Calculated properties

In the lab, undoped SiO2 (quartz, P3121) shows a band gap of 9.0 eV (approximate). Calculations on S substituting for O (site 8 of 8) in SiO2 (P1) (1 in 40) with GW (G₀W₀@r²SCAN) yield a calculated largest energy gap near the Fermi level of 8.239 eV and a calculated energy gap between occupied and unoccupied states of 8.239 eV.

With MN12-SX, we obtain for Mg3Zn3S4Se2 (No. 156) a calculated largest energy gap near the Fermi level of 3.006 eV and a calculated energy gap between occupied and unoccupied states of 3.006 eV.

Calculations on MgCu2GeTe4 (No. 121) with HSE06 (remark: doubtful) yield a calculated largest energy gap near the Fermi level of 0.976 eV.

Calculations on neutral V_{Te} (site 4 of 4) in Cd4Hg3Se3Te4 (No. 8) (42 atoms/cell) with PBE0 (remark: doubtful) yield a calculated largest energy gap near the Fermi level of 1.189 eV and a calculated energy gap between occupied and unoccupied states of 1.189 eV.

Calculations on a nanosheet of WMoSSe3 with HSE06 yield a calculated largest energy gap near the Fermi level of 2.196 eV and a calculated energy gap between occupied and unoccupied states of 2.196 eV.

With GGA-PBEsol, we obtain for CuPbAsO4 (No. 2) a calculated largest energy gap near the Fermi level of 1.881 eV and a calculated energy gap between occupied and unoccupied states of 1.881 eV.

Measurements on undoped Ag2MnSnS4 (monoclinic) find a band gap of 2.0 eV. Calculations on Ge_{Sn} in Ag2MnSnS4 (No. 82) (1 of 4 replaced) with r²SCAN yield a calculated largest energy gap near the Fermi level of 1.198 eV and a calculated energy gap between occupied and unoccupied states of 1.198 eV.

Calculations on Rb_{Ba} (4-fold site) in Ba3YSb3 (No. 15) (1 of 12 replaced) with r²SCAN yield a calculated largest energy gap near the Fermi level of 0.582 eV and a calculated energy gap between occupied and unoccupied states of 0.000 eV.

In the lab, TiS2 (P-3m1) shows a band gap of 0.3 eV (give or take 0.1, an indirect gap, at an unstated temperature, by angle-resolved photoemission, on a nearly stoichiometric sample). Calculations on Y_{Ti} in 1T-TiS2 (No. 164) (1 of 9 replaced) with HSE06+D3(BJ) yield a calculated largest energy gap near the Fermi level of 0.788 eV and a calculated energy gap between occupied and unoccupied states of 0.000 eV.

Calculations on I_{Se} in CdHgC4N4Se4 (No. 1) (1 of 8 replaced) with HSE06 yield a calculated largest energy gap near the Fermi level of 1.549 eV, a calculated energy gap between occupied and unoccupied states of 0.688 eV, a total spin moment per cell of 1 μ_B and a maximum local spin moment of 0.292 μ_B.

With evGW0@r²SCAN, we obtain for TaIrSi (No. 216) a calculated largest energy gap near the Fermi level of 1.285 eV and a calculated energy gap between occupied and unoccupied states of 1.285 eV.

Calculations on Pb substituting for Si in ZrFe2Si (Fm-3m) (1 in 8) with r²SCAN+rVV10 yield a calculated largest energy gap near the Fermi level of 0.683 eV and a calculated energy gap between occupied and unoccupied states of 0.683 eV.

With HSE06, we obtain for neutral Al_{P} (site 2 of 6) in GaAl2P3 (No. 156) (48 atoms/cell) (remark: doubtful) a calculated largest energy gap near the Fermi level of 0.600 eV, a total spin moment per cell of 0.500 μ_B and a maximum local spin moment of 0.050 μ_B.

Experiment gives GeTe2 (cubic) an optical gap of 0.7 eV (film, annealed at 200 °C, crystallised, some Te-Te bonds, Tauc plot). With SCAN+rVV10, we obtain for GeTe2 (No. 122) a calculated largest energy gap near the Fermi level of 0.317 eV and a calculated energy gap between occupied and unoccupied states of 0.317 eV.

Calculations on neutral Ga_{B} (site 1 of 3) in GaAl4B3N8 (No. 8) (32 atoms/cell) with ωB97X yield a calculated largest energy gap near the Fermi level of 11.06 eV and a calculated energy gap between occupied and unoccupied states of 11.06 eV.

Calculations on Ti substituting for In (site 3 of 3) in In5Al2As7 (I-4m2) (1 in 10) with HISS (remark: doubtful) yield a calculated largest energy gap near the Fermi level of 1.446 eV.

In the lab, undoped B3Si (Imma) shows a band gap of 2.0 eV (diffuse reflectance). Calculations on Mn_{Si} (site 1 of 2) in beta-B3Si (1 of 16 replaced) with HISS yield a calculated largest energy gap near the Fermi level of 1.551 eV, a calculated energy gap between occupied and unoccupied states of 1.551 eV, a total spin moment per cell of 3 μ_B and a maximum local spin moment of 3.723 μ_B.

In the lab, undoped AgAlSnSe4 (tetragonal) shows a band gap of 1.85 eV. With HSE06, we obtain for neutral Al_{Ag} in AgAlSnSe4 (No. 74) (28 atoms/cell) a calculated largest energy gap near the Fermi level of 0.323 eV and a calculated energy gap between occupied and unoccupied states of 0.000 eV.

When undoped CaMoO4 (I41/a) is measured, the band gap is 4.76 eV (single crystal, optical absorption edge). Calculations on Ge_{Mo} in CaMoO4 (No. 15) (1 of 4 replaced) with r²SCAN yield a calculated largest energy gap near the Fermi level of 2.886 eV and a calculated energy gap between occupied and unoccupied states of 0.397 eV.

With r²SCAN, we obtain for Hf_{Sc} in ScIn2N3 (No. 164) (1 of 4 replaced) a calculated largest energy gap near the Fermi level of 1.456 eV and a calculated energy gap between occupied and unoccupied states of 0.000 eV.

Experiment gives undoped LiCoPO4 (Pnma) an optical gap of 4.6 eV (powder, main absorption edge in diffuse reflectance). Calculations on a neutral P-on-Co antisite in LiCoPO4 (C2/c) (42-atom cell) with HSE06 (remark: doubtful) yield a calculated largest energy gap near the Fermi level of 1.584 eV.

With r²SCAN, we obtain for Sb_{Se} (4-fold site) in Rb2ThAg2Se4 (No. 12) (8.33% Sb-doped) a calculated largest energy gap near the Fermi level of 0.810 eV and a calculated energy gap between occupied and unoccupied states of 0.179 eV.

Calculations on Sb_{S} (next to 3 Cd and 1 Mg) in Mg2Cd3HgS6 (No. 8) (1 of 18 replaced) with DSH (remark: doubtful) yield a calculated largest energy gap near the Fermi level of 0.932 eV and a calculated energy gap between occupied and unoccupied states of 0.932 eV.

With r²SCAN, we obtain for neutral V_{Cd} (site 1 of 2) in Mg2Cd2S3Te (No. 160) (32 atoms/cell) a calculated largest energy gap near the Fermi level of 1.882 eV and a calculated energy gap between occupied and unoccupied states of 0.000 eV.

With r²SCAN0, we obtain for K_{Ba} (5-fold site) in Ba2OFAt (No. 12) (1 of 12 replaced) a calculated largest energy gap near the Fermi level of 2.537 eV, a calculated energy gap between occupied and unoccupied states of 1.969 eV, a total spin moment per cell of 1 μ_B and a maximum local spin moment of 0.842 μ_B.

With HSE06, we obtain for Te substituting for S (site 2 of 6) in MgCd5S6 (P3m1) (1 in 18) a calculated largest energy gap near the Fermi level of 2.037 eV and a calculated energy gap between occupied and unoccupied states of 2.037 eV.

In the lab, undoped Cs2Hg3Se4 (Ibam) shows a band gap of 2.1 eV. Calculations on neutral Se_{Hg} (next to 2 Se) in Cs2Hg3Se4 (No. 12) (36 atoms/cell) with B1WC yield a calculated largest energy gap near the Fermi level of 2.031 eV and a calculated energy gap between occupied and unoccupied states of 2.031 eV.

Calculations on Cd_{Ti} in a sheet of TiZrTaSe6 (1 of 4 replaced) with HSE06 yield a calculated largest energy gap near the Fermi level of 0.628 eV and a calculated energy gap between occupied and unoccupied states of 0.000 eV.

When PbS (phase not stated) is measured, the band gap is 0.4 eV (195 K). Calculations on PbS (No. 194) with HSE06 yield a calculated largest energy gap near the Fermi level of 0.347 eV and a calculated energy gap between occupied and unoccupied states of 0.347 eV.

Experiment gives undoped Cu3AsS4 (Pmn21) a band gap of 1.24 eV. With r²SCAN, we obtain for Pb_{Cu} (site 1 of 2) in enargite (Cu3AsS4) (1 of 12 replaced) a calculated largest energy gap near the Fermi level of 0.594 eV and a calculated energy gap between occupied and unoccupied states of 0.000 eV.

With r²SCAN+rVV10, we obtain for neutral V_{Ag} (site 2 of 2) in K2Ag2ZrTe4 (No. 5) (36 atoms/cell) a calculated largest energy gap near the Fermi level of 1.539 eV and a calculated energy gap between occupied and unoccupied states of 0.000 eV.

When Ba2BiNbO6 (double perovskite, R-3) is measured, the band gap is 2.8 eV (film, 300 K, UV-vis-NIR absorption). With HSE06, we obtain for Ca_{Ba} (site 2 of 2) in Ba2BiNbO6 (No. 15) (1 of 8 replaced) a calculated largest energy gap near the Fermi level of 3.945 eV and a calculated energy gap between occupied and unoccupied states of 3.945 eV.